HfGeS in P4/nmm, no. 129
functional: DFT (PBEsol)
volume per atom: 16.9 Å³ per atom
measured: volume 17.25 Å³/atom (diffraction)